Computed values

According to GGA-PBEsol, MgScRu (P-62m) has an elastic stiffness coefficient c44 of 43.49 GPa, a ν (Hill average) of 0.363, a longitudinal sound velocity v_l (polycrystalline) of 5.168 km/s, a v_t (polycrystal) of 2.397 km/s and a Debye temperature from elastic constants of 310.2 K.
At the MACE-MPA-0 (machine-learned potential) level, PtLi2In (P4/mmm) shows an elastic stiffness coefficient c44 of 37.93 GPa, a ν (Hill average) of 0.290, a longitudinal sound velocity v_l (polycrystalline) of 3.477 km/s, a v_t (polycrystal) of 1.892 km/s and a Debye temperature from elastic constants of 248.7 K.
At the PET-OMAD-S (machine-learned potential) level, CdZn2SSe2 (I-4m2) shows an elastic stiffness coefficient c44 of 32.21 GPa, a ν (Hill average) of 0.328, a longitudinal sound velocity v_l (polycrystalline) of 4.261 km/s, a v_t (polycrystal) of 2.154 km/s and a Debye temperature from elastic constants of 252.8 K.
According to PET-OMat-S (machine-learned potential), Ta3Si2 (P4/mbm) has an elastic stiffness coefficient c44 of 131.6 GPa, a largest normal-mode wavenumber at the simulation cell's Brillouin-zone center of 445.0 cm^-1, a ν (Hill average) of 0.270, a longitudinal sound velocity v_l (polycrystalline) of 5.324 km/s, a v_t (polycrystal) of 2.991 km/s and a Debye temperature from elastic constants of 394.4 K.
At the SevenNet-0 (machine-learned potential) level, YZn3As3 (P63/mmc) shows an elastic stiffness coefficient c44 of 19.35 GPa, a ν (Hill average) of 0.327, a longitudinal sound velocity v_l (polycrystalline) of 4.125 km/s, a v_t (polycrystal) of 2.091 km/s and a Debye temperature from elastic constants of 249.2 K.
According to MACE-MPA-0 (machine-learned potential), Mo2RuAl3 (P6_3/mmc) has an elastic stiffness coefficient c44 of 77.94 GPa, a ν (Hill average) of 0.309, a longitudinal sound velocity v_l (polycrystalline) of 6.370 km/s, a v_t (polycrystal) of 3.351 km/s and a Debye temperature from elastic constants of 456.1 K.
At the PET-OMat-S (machine-learned potential) level, InGa2B2As5 (R3m) shows an elastic stiffness coefficient c44 of 37.44 GPa, a ν (Hill average) of 0.264, a H_V (empirical estimate) of 5.983 GPa, a longitudinal sound velocity v_l (polycrystalline) of 4.867 km/s, a v_t (polycrystal) of 2.758 km/s and a Debye temperature from elastic constants of 332.3 K.
According to GGA-PBEsol, Co3CuN (Pm-3m) has an elastic stiffness coefficient c44 of 81.25 GPa, a highest spin magnetic moment among all atomic sites of 1.245 Bohr magnetons, a ν (Hill average) of 0.303, a longitudinal sound velocity v_l (polycrystalline) of 6.648 km/s, a v_t (polycrystal) of 3.534 km/s and a Debye temperature from elastic constants of 546.4 K.
At the PET-OMAD-S (machine-learned potential) level, W2IrRh (P4/mmm) shows an elastic stiffness coefficient c44 of 189.8 GPa, a ν (Hill average) of 0.274, a longitudinal sound velocity v_l (polycrystalline) of 5.227 km/s, a v_t (polycrystal) of 2.917 km/s and a Debye temperature from elastic constants of 395.5 K.
At the PET-OMat-S (machine-learned potential) level, BaAuP (I4_1md) shows an elastic stiffness coefficient c44 of 26.18 GPa, a ν (Hill average) of 0.298, a longitudinal sound velocity v_l (polycrystalline) of 3.592 km/s, a v_t (polycrystal) of 1.925 km/s and a Debye temperature from elastic constants of 215.4 K.
At the GGA-PBEsol level, LuAuO (P4/nmm) shows an elastic stiffness coefficient c44 of 19.37 GPa, a ν (Hill average) of 0.351, a longitudinal sound velocity v_l (polycrystalline) of 3.370 km/s, a v_t (polycrystal) of 1.616 km/s and a Debye temperature from elastic constants of 212.7 K.
According to SevenNet-0 (machine-learned potential), Sr3CaN2Br2 (R-3m) has an elastic stiffness coefficient c44 of 29.92 GPa, a ν (Hill average) of 0.254, a longitudinal sound velocity v_l (polycrystalline) of 4.442 km/s, a v_t (polycrystal) of 2.551 km/s and a Debye temperature from elastic constants of 292.5 K.
According to EAM (force field), Fe4Co5 (I4/mmm) has an elastic stiffness coefficient c44 of 94.80 GPa, a ν (Hill average) of 0.368, a longitudinal sound velocity v_l (polycrystalline) of 4.941 km/s, a v_t (polycrystal) of 2.256 km/s and a Debye temperature from elastic constants of 337.0 K.
According to GGA-PBEsol, CsCoO2 (P4/nmm) (remark: not the ground state; doubtful: it relaxed to a cell whose proportions differ from the given one's by over 8%) has an elastic stiffness coefficient c44 of 15.13 GPa, a highest spin magnetic moment among all atomic sites of 2.627 Bohr magnetons and a ν (Hill average) of 0.316. In the lab, CsCoO2 (Cmce) shows an ordered moment of 2.628 μB (for Co, 300 K, neutron powder diffraction).
At the PET-OMat-S (machine-learned potential) level, BaPt2BAs (I4mm) shows an elastic stiffness coefficient c44 of 30.54 GPa, a ν (Hill average) of 0.344, a longitudinal sound velocity v_l (polycrystalline) of 3.314 km/s, a v_t (polycrystal) of 1.616 km/s and a Debye temperature from elastic constants of 197.4 K.
At the SevenNet-l3i5 (machine-learned potential) level, Hf2TaRu (P4/mmm) shows an elastic stiffness coefficient c44 of 10.69 GPa, a ν (Hill average) of 0.450, a longitudinal sound velocity v_l (polycrystalline) of 3.418 km/s, a v_t (polycrystal) of 1.029 km/s and a Debye temperature from elastic constants of 131.2 K.
At the SevenNet-l3i5 (machine-learned potential) level, NiAl5 (I4/mcm) shows an elastic stiffness coefficient c44 of 28.46 GPa, a ν (Hill average) of 0.360, a longitudinal sound velocity v_l (polycrystalline) of 6.356 km/s, a v_t (polycrystal) of 2.969 km/s and a Debye temperature from elastic constants of 397.9 K.
At the SevenNet-l3i5 (machine-learned potential) level, NaAgCdSiO4 (I-4) shows an elastic stiffness coefficient c44 of 22.01 GPa, a ν (Hill average) of 0.374, a longitudinal sound velocity v_l (polycrystalline) of 4.886 km/s, a v_t (polycrystal) of 2.192 km/s and a Debye temperature from elastic constants of 302.5 K.
According to PET-OMat-S (machine-learned potential), Cu2ThSb2 (P-3m1) has an elastic stiffness coefficient c44 of 9.39 GPa and a ν (Hill average) of 0.362.
According to BEEF-vdW, MgHfIrAl (F-43m) has an elastic stiffness coefficient c44 of 105.2 GPa, a median ħω of optical transitions of 3.163 eV, a ν (Hill average) of 0.313, a longitudinal sound velocity v_l (polycrystalline) of 4.635 km/s, a v_t (polycrystal) of 2.418 km/s and a Debye temperature from elastic constants of 315.5 K.
At the PET-OMAD-S (machine-learned potential) level, NbTiRuC (P-6m2) shows an elastic stiffness coefficient c44 of 34.30 GPa, a ν (Hill average) of 0.357, a longitudinal sound velocity v_l (polycrystalline) of 6.269 km/s, a v_t (polycrystal) of 2.955 km/s and a Debye temperature from elastic constants of 421.9 K.
At the EAM (force field) level, TiCuAl6 (P4/mmm) shows an elastic stiffness coefficient c44 of 39.02 GPa and a ν (Hill average) of 0.323.
At the MACE-MPA-0 (machine-learned potential) level, CaMg3La2 (P4/mmm) shows an elastic stiffness coefficient c44 of 29.16 GPa and a ν (Hill average) of 0.252.
According to PET-OMAD-S (machine-learned potential), ZrTe (P-6m2) has an elastic stiffness coefficient c44 of 103.3 GPa, a ν (Hill average) of 0.235, a longitudinal sound velocity v_l (polycrystalline) of 4.886 km/s, a v_t (polycrystal) of 2.877 km/s and a Debye temperature from elastic constants of 331.9 K.